crystal; experiment; functional; average volume per atom [Å³ per atom]
L21 GaTiCo2; volume = 12.47 Å³/atom (diffraction); r²SCAN; 12.3